First-principles data

Calculations on RbLaGe(CN2)4 (I-4) with r²SCAN yield a volume of 17 Å³/atom. With r²SCAN, we obtain for yttrium titanium zinc nitride (Y2Ti4Zn3N3) (C2/c) a volume of 14 Å³/atom. Experimentally, C8H8O2 (P-1) has a volume of 9.41 Å³/atom (100 K, diffraction). With r²SCAN+rVV10, we obtain for C8H8O2 (P-1) a volume of 9 Å³/atom. With r²SCAN, we obtain for the Fe-Ni-Pt compound FeNiPt2 (I4/mmm) a volume of 14 Å³/atom. With r²SCAN, we obtain for the W-Fe-Ni compound WFeNi14 (P4/mmm) a volume of 11 Å³/atom. With r²SCAN, we obtain for potassium neptunium zirconium sulfide (K3NpZr2S6) (C2/m) a volume of 24 Å³/atom. With r²SCAN+rVV10, we obtain for cesium silver vanadium selenide (Cs2AgVSe4) (Fddd) a volume of 33 Å³/atom. Calculations on the La-Co-Zn compound La6Co2Zn (Immm) with r²SCAN yield a volume of 28 Å³/atom.